DFT results

Q: What does LDA give for monoclinic MgWS4 [P2/c]?
A: The volume per atom is 19.5 Å³/atom.

Task: estimate the LDA result for rhombohedral NbCr2C2 [R-3m] (+1.5% uniaxial deformation along [1-100]).
Answer: volume per atom 10.2 Å³/atom

Q: What does PET-OMAD-S (machine-learned potential) give for VSn [P6/mmm]?
A: The volume per atom is 19.1 Å³/atom.

Task: estimate the r2SCAN0 result for tetragonal K4GaBr5 [I4].
Answer: volume per atom 35.2 Å³/atom

Task: estimate the HISS result for NiIrCo2 [F222] (remark: doubtful: the cell isn't fully relaxed).
Answer: volume per atom 12.8 Å³/atom

Task: estimate the PET-MAD-S 1.6 (machine-learned potential) result for tetragonal AgAu5Cd2 [I4/mmm].
Answer: volume per atom 18.1 Å³/atom

Q: What does HSE06 give for Ba2AgCuS4 [P4/mmm]?
A: The volume per atom is 25.2 Å³/atom.

Task: estimate the r2SCAN+D3(BJ) result for orthorhombic CdHOF [Pmn21].
Answer: volume per atom 11.4 Å³/atom

Q: What does HSE06 give for tetragonal GaAl4N2P3 [I-4m2] ((001) biaxial strain, ε = -1.6%)?
A: The volume per atom is 15.5 Å³/atom.

Task: estimate the PBEsol result for zinc-blende ZnS [F-43m] (-1% uniaxial strain along [001]).
Answer: volume per atom 19.2 Å³/atom
In the lab, unstrained ZnS (F-43m) shows a volume of 19.09 Å³/atom (diffraction).

Task: estimate the r2SCAN result for rhombohedral Ba2AgP [R3m].
Answer: volume per atom 38.6 Å³/atom

Q: What does HSE06 give for trigonal W3RuN4 [P-3m1]?
A: The volume per atom is 9.9 Å³/atom.

Task: estimate the r2SCAN result for cubic TiCo2Ge [Fm-3m] ((110) biaxial strain, ε = +1%).
Answer: volume per atom 12.4 Å³/atom

Task: estimate the SevenNet-0+D3(BJ) (machine-learned potential) result for monoclinic HfTiGe2O8 [Cm].
Answer: volume per atom 11.8 Å³/atom

Q: What does r2SCAN give for tetragonal Au2ZnGeSe4 [I-4]?
A: The volume per atom is 24.5 Å³/atom.

Q: What does PBEsol give for cubic palladium (Pd) [Fm-3m] ((111) biaxial strain, ε = +0.75%)?
A: The volume per atom is 14.7 Å³/atom.
In experiments on unstrained Pd (Fm-3m), the volume is 14.71 Å³/atom (diffraction).

Task: estimate the BLYP result for tetragonal BaLaN [P4/nmm].
Answer: volume per atom 33.6 Å³/atom

Task: estimate the SCAN result for trigonal CuRh2 [P-3m1].
Answer: volume per atom 13.0 Å³/atom

Task: estimate the HSE06 result for rhombohedral In5NAs3Sb [R3m] (under 1 GPa pressure).
Answer: volume per atom 26.5 Å³/atom

Task: estimate the r2SCAN+SOC result for orthorhombic Pb4GeSn3 [Cmm2] (+3.6% uniaxial deformation along [001]).
Answer: volume per atom 37.3 Å³/atom

Task: estimate the r2SCAN result for rhombohedral KInCl3 [R3].
Answer: volume per atom 31.7 Å³/atom

Task: estimate the r2SCAN+D3(BJ)-ATM+SOC result for cubic CsVN2 [Fd-3m].
Answer: volume per atom 17.9 Å³/atom

Task: estimate the PBEsol result for tetragonal Ba2HFI2 [P-4m2].
Answer: volume per atom 27.5 Å³/atom

Task: estimate the PBEsol result for rhombohedral barium hexafluorohafnate (BaHfF6) [R-3m].
Answer: volume per atom 15.2 Å³/atom